- MgZr3 in P-6m2: PET-OMat-S (machine-learned potential) volume 23.3 Å³ per atom
- Al4 Nb2 Sc1 in No. 139: WC density of states within about 0.2 eV of the Fermi level 0.475 states/eV per atom
- As1 Bi2 Mg4 O12 P1 in No. 38, P = 3 GPa: DFT (r2SCAN) change in volume -3.054 %
- NaSbTe2 in R-3m: PET-OMat-S (machine-learned potential) mean lattice thermal conductivity at 300 K 0.895 W/(m K), lattice thermal conductivity across the c axis at 300 K 1.064 W/(m K), lattice thermal conductivity along the c axis at 300 K 0.558 W/(m K), mean lattice thermal conductivity at 300 K with a single isotope of each element 0.898 W/(m K) [experimental value: NaSbTe2 (alloy, Fm-3m): thermal conductivity = 0.75 W/(m K) (300 K)]
- Mg1 N4 Sc2 Sn1 in No. 121: hybrid DFT (HSE06) computed band gap 3.17 eV
- Al3 Hf2 W1 in No. 166, -1.5% uniaxial strain parallel to [0001]: AM05 density of states within about 0.2 eV of the Fermi level 0.653 states/eV per atom, energy relative to the unstrained cell 2.971 meV/atom, uniaxial stress, positive in tension -3.709 GPa
- Ag2 Cd1 S2 Se2 Si1 in No. 7: AM05 (remark: doubtful: it includes the strain energy of another functional's geometry) energy of formation -0.37 eV per atom
- C54-titanium disilicide: PET-OMat-S (machine-learned potential) volume 14.1 Å³ per atom [experimental value: volume = 14.14 Å³/atom (diffraction)]
- Au1 Cu1 Pd4 Sn4 in No. 12: hybrid DFT (HSE06) density of states within about 0.4 eV of the Fermi level 0.249 states/eV per atom, energy of mixing from Pd2AuSn2 and Pd2CuSn2 in the P-3m1 structure 2.498 meV/atom
- GePb2C2Sn in I-4m2: DFT (LDA) density of states within about 0.2 eV of the Fermi level 0.407 states/eV per atom
- As1 Fe1 In1 N1 in No. 160: PBEsol+SOC largest spin moment on one atom 2.217 μB, largest orbital moment on one atom, in size 0.084 μB
- Ca6Si2O in Fm-3m: SevenNet-l3i5 (machine-learned potential) lowest optical phonon at the zone centre (negative if imaginary) -98.47 cm⁻¹
- ditantalum nitride in No. 194: DFT-PBEsol computed band gap 0.00 eV [experimental value: Ta2N (phase not stated): band gap = 0 eV (metallic, no gap)]
- Hf1 Ni5 in No. 65: PBEsol+SOC density of states within about 0.2 eV of the Fermi level 1.012 states/eV per atom
- Cd1 Se4 Zn3 in No. 25: hybrid DFT (HSE06) computed smallest direct gap 2.105 eV [experimental value: Cd1 Se4 Zn3 (alloy, F-43m): band gap = 2.46 eV (film, 15 K, photoluminescence)]
- Ni5 P1 Ti1 in No. 123: HISS computed band gap 0.00 eV